Calculated properties

Crystal  Space group  measured  Functional  Remark  Result
TaNi2  #227  -  HSEsol  without LO-TO splitting  highest-frequency Γ mode without LO–TO splitting 411 cm-1
lithium arsenide  #225  Li3As (P63/mmc): volume = 16.27 Å³/atom (diffraction)  MS0  -  atomic volume 13.7 Å^3/atom